DFT results

Formula, Space group, System, Functional, Remark, Result, experiment
Ga5Sb2As3, I-4m2, -, DFT-LDA, -, volume 24 Å³/atom, -
Mg₄CdO₅, "I-4m2, No. 119", -1.6% biaxial strain in the (001) plane, DFT (PBEsol), without LO-TO splitting, highest optical phonon frequency at Γ 655 cm^-1, -
HfCrSb2, P-3m1, +2% biaxial strain in the (0001) plane, PET-OMat-S (machine-learned potential), -, strain energy E_s 4.742 meV/atom; mean in-plane normal stress in the tension-positive convention 1.792 GPa, -
In3AlP4, R3m, -, GFN1-xTB (tight binding), -, volume 25 Å³/atom, -
Zn₃CaS₄, "P3m1, No. 156", -, DFT-LDA, -, ΔE_f -1.1 eV per atom, -
VInSe₄, "Pmn2₁, No. 31", -0.8% biaxial strain in the (001) plane, DFT-LDA, "doubtful: the average over energy may be far from the value at the Fermi level itself, and can even change the other way", density of states within about 0.4 eV of the Fermi energy 0.558 states/eV per atom, -
hafnium zirconate, "I-4m2, No. 119", -, r2SCAN meta-GGA, doubtful: two programs disagree under PBEsol, refractive index difference n_e − n_o -0.027, -
AlTa₄C₃, "P6₃/mmc, No. 194", -1.2% biaxial strain in the (0001) plane, r2SCAN meta-GGA, -, ε_zz (z normal to the (0001) plane) 0.938 %, -
Al₃Ga₃AsP₅, "P1, No. 1", -, PBE+D3(BJ), -, hole eff. mass (directional harmonic avg.) 0.256 m_e, -
β-disodium disulfide, "P6₃/mmc, No. 194", +1% uniaxial strain along [0001], PBE+D4, -, volume 22 Å³/atom, unstrained NaS (R-3m): volume = 26.23 Å³/atom (diffraction)
Ni₂Fe₃, "P4/mmm, No. 123", -2.4% biaxial strain in the (001) plane, DFT (PBE), -, ε_zz (z normal to the (001) plane) 2.286 %, -
zinc-blende ZnS, -, -, PBE+D3, without LO-TO splitting, highest optical phonon frequency at Γ 277 cm^-1, highest zone-centre phonon = 276.9 cm⁻¹ (inelastic neutron scattering at room temperature)